DFT results

With GW (G0W0@r2SCAN), we obtain for Zn2TaN3 [Cmc21] a calculated electronic band gap of 3.64 eV. Experiment gives Zn2TaN3 (alloy, P63mc) a band gap of 2.4 eV (film, UV-Vis absorption). With r2SCAN meta-GGA, we obtain for Mg$_{6}$In$_{5}$Sb (magnesium indium antimonide) [#10] a CIELAB lightness of 91, a CIE 1976 a* coordinate of -1, a yellowness (b*) of -1 and a C* of 2. Calculations on Ge3Cl5F [Cm] with r2SCAN+rVV10 yield a density-of-states mass of conduction electrons of 2.7 m0, an effective density of states in the conduction band at 300 K of 1.1e+20 cm^-3, a CB1–CB2 separation of 0.15 eV, an effective mass of a hole (m*$_{h}$) of 5.4 m0, a hole DOS effective mass of 5.1 m0 and a N$_{v}$ at 300 K of 2.9e+20 cm^-3. Calculations on SrCu(OH)$_{4}$·H$_{2}$O [#13] with r2SCAN meta-GGA yield a heat of formation of -1.37 eV atom⁻¹.